| compound | symmetry | case | observed | theory | remark | result |
|---|---|---|---|---|---|---|
| Hf4NbFe5 | P4/mmm | spins alternating (110) planes | - | PBEsol | - | calculated density 12.38 g/cc; nearest-neighbor distance averaged over all atoms 2.652 angstrom |
| CoIn2TiO6 | R3 | +2.25% biaxial strain in the (0001) plane, other dimensions held | - | PBEsol | doubtful: the gap is so narrow that the bands may be inverted | average electron effective mass 1.40 mₑ |
| RbLuO2 | R-3m | - | density = 7.6 g/cm³, a = 3.4, c = 19.15 Å (diffraction) | PBEsol | - | calculated density 7.575 g/cc; nearest-neighbor distance averaged over all atoms 2.411 angstrom; a-axis length 3.391 angstrom; unit cell dimension c 19.31 angstrom; mean bond length between the Lu site and its 6 nearest neighbours 2.260 angstrom |
| tetragonal CHN | - | at 3 GPa | - | HSE06+D3 | - | calculated Eg^dir 7.898 eV |
| orthorhombic Sc2CoRh3Sn2 | No. 69 | -1.5% uniaxial strain along [100] | - | PBEsol+DMFT | - | largest local d moment surviving at long times in the paramagnet 0.409 Bohr magnetons; maximum instantaneous local moment of a d shell 1.449 Bohr magnetons; effective mass enhancement 1.308 |
| tetragonal TiTa4W5 | No. 123 | - | - | PBEsol+DMFT | - | largest local d moment surviving at long times in the paramagnet 0.142 Bohr magnetons; maximum instantaneous local moment of a d shell 1.594 Bohr magnetons; effective mass enhancement 1.022 |
| CF4 | C2/c | at 8 GPa | - | rVV10 | - | frequency of the lowest Γ-point optical mode (negative values denote imaginary frequencies) 95.51 cm⁻¹ |
| TiAl3-type VPt3 | - | -1.2% biaxial strain in the (001) plane | unstrained VPt3 (I4/mmm): volume = 14.36 Å³/atom (diffraction) | r2SCAN | - | mean atomic volume 15 Å³ per atom |
| orthorhombic NbCu3Al | No. 63 | - | - | r2SCAN+SOC | - | calculated energy band gap 0.0 eV |
| tetragonal LiCa2CuO4 | No. 123 | - | - | HSE06 | - | calculated Eg^dir 2.419 eV |
| hexagonal MnMoP2 | No. 194 | - | - | AM05 | - | total magnetic moment per atom 0.3 μ_B/atom |
| rocksalt indium nitride | No. 225 | - | InN (phase not stated): band gap = 0.7 eV (298 K, low doping, approximate) | LDA (VWN) | doubtful: the result may owe much to the strain of another method's geometry | calculated energy band gap 0.0 eV |
| monoclinic Pb3ZnSSe3 | No. 8 | - | - | PBEsol | without LO-TO splitting | highest-frequency Γ mode without LO–TO splitting 220 cm⁻¹ |
| trigonal Cd2PbSe2Te | No. 156 | - | - | MGGAC | - | reflectance R at λ = 589 nm 27.38 %; refractive index at 589 nm 3.170; extinction coefficient k at 589 nm 0.272; refractive index at 193 nm 1.525; extinction coefficient k at 193 nm 1.395 |
| orthorhombic CFN | No. 59 | - | - | r2SCAN+D3(BJ) | - | frequency of the lowest Γ-point optical mode (negative values denote imaginary frequencies) 63.74 cm⁻¹; average ε∞ 1.841; directionally averaged long-wavelength refractive index 1.357 |
| Pb2ZrTiO6 | P4/mmm | - | - | GW (G0W0@r2SCAN) | - | calculated energy band gap 2.8 eV |
| Ge2SeTe | Cm | +1.5% biaxial strain in the (001) plane | - | SevenNet-0 (machine-learned potential) | - | mean atomic volume 27 Å³ per atom |
| Sr2FeTaO6 | P4/mmm | +3% biaxial strain in the (001) plane, other dimensions held | - | r2SCAN | - | nearest-neighbor distance averaged over all atoms 2.145 angstrom; minimum first-shell distance around O 1.953 angstrom; distance from oxygen to the furthest atom in its first coordination sphere 2.097 angstrom |
| tetragonal La2MnIr3As4 | No. 115 | - | - | SevenNet-0 (machine-learned potential) | - | frequency of the lowest Γ-point optical mode (negative values denote imaginary frequencies) 26.01 cm⁻¹ |
| monoclinic Mg2CrTaN4 | No. 10 | +0.75% uniaxial strain along [100] | - | r2SCAN | - | highest spin moment of any atom 2.734 Bohr magnetons; total energy per atom referenced to zero strain 0.691 meV atom⁻¹; applied uniaxial stress (σ > 0 for tension) 3.183 GPa |
| tetragonal WNi7 | No. 139 | on the lattice of WPd7 | - | PBEsol | - | electronic DOS in a window of about ±0.2 eV centered on the Fermi energy 1.344 states/eV per atom; spin polarisation of the electronic states near the Fermi level -42.20 %; highest spin moment of any atom 0.649 Bohr magnetons |
| IrMn | P4/mmm | +1% biaxial strain in the (001) plane | - | HISS | - | electronic DOS in a window of about ±0.4 eV centered on the Fermi energy 0.575 states/eV per atom; spin polarisation of the electronic states near the Fermi level -25.23 %; highest spin moment of any atom 4.106 Bohr magnetons |
| tetragonal Sr3HfSnO7 | No. 107 | - | - | PBEsol | - | hole conductivity effective mass (directional harmonic mean) 1.328 mₑ |
| hexagonal V2CrP6 | No. 191 | - | - | MACE-MPA-0 (machine-learned potential) | doubtful: it relaxed to a cell whose proportions differ from the given one's by over 8%; without LO-TO splitting | highest-frequency Γ mode without LO–TO splitting 335 cm⁻¹ |